Calculated properties

Cs1 I6 Rb1 Sn1 (space group #216), gallium-on-tin substitution, substituted fraction x = 1/4
functional: DFT (LDA)
remark: doubtful: the result may have an error that comes from the set-up or the analysis
calculated widest gap near the Fermi level: 0.415 eV

S4 Sn1 Ti1 (space group #164), biaxially strained by -1.2% in the (0001) plane
functional: DFT-HSE06
calculated widest gap near the Fermi level: 0.976 eV
calculated gap between filled and empty levels: 0.976 eV

Al1 Cl1 H6 O4 (space group #15), selenium-on-chlorine substitution, substituted fraction x = 1/4
functional: HSE06@PBE
calculated widest gap near the Fermi level: 3.455 eV
calculated gap between filled and empty levels: 1.788 eV
net spin moment of the cell: 1 μB
largest spin moment on one atom: 0.368 μB

Hf1 O8 Sn3 (space group #12), nitrogen-on-oxygen substitution (site 3 of 3), with 12.5% nitrogen
functional: DFT-PBE
calculated widest gap near the Fermi level: 0.892 eV
calculated gap between filled and empty levels: 0.892 eV

H2 Mg4 O5 (space group #164), neutral oxygen vacancy (site 3 of 3), 44-atom simulation cell
functional: r2SCAN0
remark: doubtful
calculated widest gap near the Fermi level: 3.824 eV

4H-silicon carbide, phosphorus-on-carbon substitution (site 1 of 2), substituted fraction x = 1/16
functional: PBE+D3(BJ)
calculated widest gap near the Fermi level: 0.997 eV
calculated gap between filled and empty levels: 0.000 eV
experiment: undoped SiC (4H, P63mc): band gap 3.3 eV

T2-MgAl₂C₂, copper-on-magnesium substitution, substituted fraction x = 1/9
functional: DFT (LDA)
remark: doubtful: the k-points may have missed a band edge, or a crossing of bands
calculated widest gap near the Fermi level: 1.816 eV

SnSi5Ge6 (space group Pm)
functional: GFN1-xTB (tight binding)
calculated widest gap near the Fermi level: 0.297 eV
calculated gap between filled and empty levels: 0.297 eV

Al3 N1 O3 (space group #166)
functional: DFT-HSE06
calculated widest gap near the Fermi level: 5.776 eV
calculated gap between filled and empty levels: 5.776 eV

ordered W₀.₅Mo₀.₅Te₂ (space group #164), neutral tellurium vacancy (site 3 of 4), 36-atom simulation cell
functional: HSE06@PBE
calculated widest gap near the Fermi level: 0.825 eV
calculated gap between filled and empty levels: 0.825 eV

Ga2TeSe (space group P3m1), Sb substituting for Te (site 2 of 2), 1 in 8
functional: PBE+D3(BJ)
calculated widest gap near the Fermi level: 0.203 eV
calculated gap between filled and empty levels: 0.000 eV
experiment: GaTe0.5Se0.5 (alloy, monoclinic, C2/m): band gap 1.8 eV (nanostructure, photoluminescence)

Nb1 O8 Ta1 Y2 (space group #5)
functional: HSE06@PBE
calculated widest gap near the Fermi level: 5.634 eV
calculated gap between filled and empty levels: 5.634 eV

GeAsSe, neutral Se-on-Ge antisite (site 1 of 2) in a sheet, 24-atom cell
functional: HSE06@PBE
calculated widest gap near the Fermi level: 1.506 eV
calculated gap between filled and empty levels: 1.506 eV

I1 Lu1 P1 Tl1, sulfur-on-iodine substitution in a sheet, with 25% sulfur
functional: TPSS
calculated widest gap near the Fermi level: 2.017 eV
calculated gap between filled and empty levels: 0.000 eV

Bi2 S3 Sb2 Se3 (space group #6)
functional: PBE+D3(BJ)
calculated widest gap near the Fermi level: 0.864 eV
calculated gap between filled and empty levels: 0.864 eV

Lu1 O8 Ta2 Y1 (space group #5)
functional: PBE0
calculated widest gap near the Fermi level: 6.421 eV
calculated gap between filled and empty levels: 6.421 eV

YBi2O4Cl (space group P4/mmm), Br substituting for Cl, 1 in 4
functional: DFT-r2SCAN
calculated widest gap near the Fermi level: 1.804 eV
calculated gap between filled and empty levels: 1.804 eV
experiment: undoped YBi2O4Cl (P4/mmm): band gap 2.5 eV (powder, diffuse reflectance)

Al1 As1 Ga1 P1 (space group #25), neutral arsenic-on-phosphorus antisite defect, 32-atom simulation cell
functional: HSE06@PBE
calculated widest gap near the Fermi level: 1.883 eV
calculated gap between filled and empty levels: 1.883 eV

Ba2 La1 Nb1 O6 (space group #12), strontium-on-lanthanum substitution, substituted fraction x = 1/4
functional: DFT-HSE06
calculated widest gap near the Fermi level: 4.320 eV
calculated gap between filled and empty levels: 0.000 eV
net spin moment of the cell: 1 μB
largest spin moment on one atom: 0.088 μB

cesium calcium chloride (CsCaCl₃) (space group #65), yttrium-on-calcium substitution, with 16.7% yttrium and -1.5% equibiaxial strain parallel to (110) in the ordered crystal's frame
functional: PBE0+D3(BJ)
calculated widest gap near the Fermi level: 5.890 eV
calculated gap between filled and empty levels: 1.397 eV
net spin moment of the cell: 1 μB
largest spin moment on one atom: 0.404 μB

In2GaAlP4 (space group P3m1)
functional: HSEsol
calculated widest gap near the Fermi level: 1.380 eV
calculated gap between filled and empty levels: 1.380 eV
experiment: Al0.25Ga0.25In0.5P (alloy, F-43m): band gap 2.25 eV (disordered alloy, at direct-indirect crossover composition)

In4Sb3As (space group P-43m), neutral As vacancy, 32-atom cell
functional: DFT-PBE
calculated widest gap near the Fermi level: 0.215 eV
calculated gap between filled and empty levels: 0.000 eV

cuprous oxide (Cu₂O) (space group #224)
functional: PBE+D4
calculated widest gap near the Fermi level: 0.534 eV
calculated gap between filled and empty levels: 0.534 eV
experiment: band gap 2.1 eV (298 K)

Al4 Cd1 O8 Zn1 (space group #8), neutral aluminum vacancy (site 2 of 4), 28-atom simulation cell
functional: HSE06+D3(BJ)
calculated widest gap near the Fermi level: 2.335 eV
calculated gap between filled and empty levels: 0.000 eV
net spin moment of the cell: 2.998 μB
largest spin moment on one atom: 0.480 μB

chromium(II) orthosilicate (Cr₂SiO₄) (space group #43), boron-on-silicon substitution, substituted fraction x = 1/4
functional: DFT-PBEsol
calculated widest gap near the Fermi level: 0.549 eV
calculated gap between filled and empty levels: 0.549 eV

zirconium disulfide (ZrS₂) (space group #164), neutral sulfur vacancy, biaxially strained by -4.5% in the (0001) plane, cell of 27 atoms
functional: PBE+D3(BJ)
calculated widest gap near the Fermi level: 0.610 eV
calculated gap between filled and empty levels: 0.000 eV
experiment: undoped ZrS2 (P-3m1): band gap 1.78 eV (single crystal, optical absorption)

HfZrTiGeO8 (space group I-4), neutral H interstitial, 24-atom cell
functional: DFT-HSE06
calculated widest gap near the Fermi level: 3.598 eV
calculated gap between filled and empty levels: 0.240 eV
net spin moment of the cell: 0.999 μB
largest spin moment on one atom: 0.823 μB

Ga3AlP2As2 (space group P3m1), neutral Ga vacancy (site 3 of 3), 32-atom cell
functional: DFT-PBE
remark: doubtful: the moment doesn't fit the electron count, so bands are partly filled on this k-mesh
calculated widest gap near the Fermi level: 0.877 eV
calculated gap between filled and empty levels: 0.000 eV

SnGeO2 (space group P4/nmm), neutral Sn-on-Ge antisite, 32-atom cell
functional: DFT (LDA)
calculated widest gap near the Fermi level: 0.515 eV
calculated gap between filled and empty levels: 0.515 eV

As2 Ga1 In2 P1 (space group #156)
functional: HSE06+D3(BJ)
calculated widest gap near the Fermi level: 0.520 eV
calculated gap between filled and empty levels: 0.520 eV

Cd2Zn3S4Se (space group Cm), neutral S vacancy (site 1 of 4), 30-atom cell
functional: HSE06@PBE
calculated widest gap near the Fermi level: 1.427 eV
calculated gap between filled and empty levels: 1.427 eV

P-gold(I) bromide
functional: DFT (LDA)
calculated widest gap near the Fermi level: 1.229 eV
calculated gap between filled and empty levels: 1.229 eV